Computed values

TiAl3-type Pt<sub>3</sub>V
functional: HSE06
spin moment of V: 1.84 μB
spin moment of Pt: 0.28 μB
measured: Pt3V (phase not stated): ordered moment 1 μB (for V, 1.7 K, atomically ordered)

C16 copper dialuminide
functional: OFR2
formation energy: -0.15 eV per atom
measured: formation enthalpy -40.2 kJ/mol (θ)

Rh (space group Fm-3m)
functional: PBEsol
elastic constant C33: 470 GPa
elastic constant C44: 211 GPa
elastic constant C66: 211 GPa
measured: C44 184 GPa (fcc, 300 K)

CdCl2-type cobalt chloride
functional: r2SCAN+D3
remark: D3 may have made this false
volume: 20.6 Å³ per atom
measured: volume 21.09 Å³/atom (diffraction)

tetragonal dicobalt boride (space group I4/mcm)
functional: r²SCAN
lattice constant a: 4.927 Å
lattice constant c: 4.268 Å
measured: a = 5.016, c = 4.22 Å (CuAl2 type, X-ray powder diffraction)

orthorhombic Ga<sub>2</sub>Ru (space group Fddd)
functional: r2SCAN-L
lattice constant a: 4.759 Å
lattice constant b: 8.260 Å
lattice constant c: 8.723 Å
measured: a = 8.19, c = 8.712 Å (orthorhombic TiSi2 type, ceramic, powder XRD, on the paper's own axes)

orthorhombic cesium metavanadate (space group Pbcm)
functional: r²SCAN
lattice constant a: 5.458 Å
lattice constant b: 12.305 Å
lattice constant c: 5.783 Å
measured: a = 5.393, b = 12.249, c = 5.786 Å (diffraction, on the paper's own axes)

fcc iridium (space group Fm-3m)
functional: vdW-DF2
elastic constant C33: 443 GPa
elastic constant C44: 188 GPa
elastic constant C66: 188 GPa
measured: C44 256 GPa (single crystal, 300 K)